{"compound": "WO3 (tungsten(VI) oxide)", "space_group": "#221", "method": "B3PW91", "calculated lowest direct band-gap energy E_dir [eV]": 3.158, "measured": "WO3 (P21/c): smallest direct gap = 3.5 eV (direct optical gap, photoelectrochemical)"}
{"compound": "tetragonal sodium aluminum hydride", "system": "(001) biaxial strain, ε = -3%", "method": "HSE06@PBE", "calculated lowest direct band-gap energy E_dir [eV]": 5.875}
{"compound": "TiSiN2O", "space_group": "#4", "method": "r2SCAN0", "calculated lowest direct band-gap energy E_dir [eV]": 4.784}
{"compound": "R-manganese dioxide", "method": "PBE+U", "calculated lowest direct band-gap energy E_dir [eV]": 1.880, "measured": "MnO2 (β, P42/mnm): band gap = 0.26 eV"}
{"compound": "BiTaO4 (bismuth tantalate)", "space_group": "#65", "method": "HSEsol", "calculated lowest direct band-gap energy E_dir [eV]": 2.800, "measured": "BiTaO4 (P-1): band gap = 2.77 eV (powder, UV-visible diffuse reflectance)"}
{"compound": "GaSc2N3", "space_group": "#12", "system": "with the lattice vectors of Sc2AlN3", "method": "LDA", "calculated lowest direct band-gap energy E_dir [eV]": 0.937}
{"compound": "BaCu2SnSe4", "space_group": "Ama2", "method": "PBE", "calculated lowest direct band-gap energy E_dir [eV]": 0.414, "measured": "band gap = 1.72 eV (orthorhombic)"}
{"compound": "SnGe2Te3", "space_group": "#139", "method": "PBE+rVV10L", "calculated lowest direct band-gap energy E_dir [eV]": 0.238}
{"compound": "TaGaCl8", "space_group": "#3", "method": "PBE+D3(BJ)", "calculated lowest direct band-gap energy E_dir [eV]": 2.740}
{"compound": "Ge5Si7", "space_group": "#156", "system": "+1% [1-100] uniaxial strain", "method": "PBEsol", "remark": "doubtful: the gap is so narrow that the bands may be crossed or inverted", "calculated lowest direct band-gap energy E_dir [eV]": 0.268}
{"compound": "cubic perovskite lead hafnate", "method": "PBE", "calculated lowest direct band-gap energy E_dir [eV]": 2.463, "measured": "PbHfO3 (perovskite, Pbam): band gap = 3.4 eV (optical measurement)"}
{"compound": "HfSi5C6", "space_group": "P3m1", "method": "HSE06", "calculated lowest direct band-gap energy E_dir [eV]": 1.808}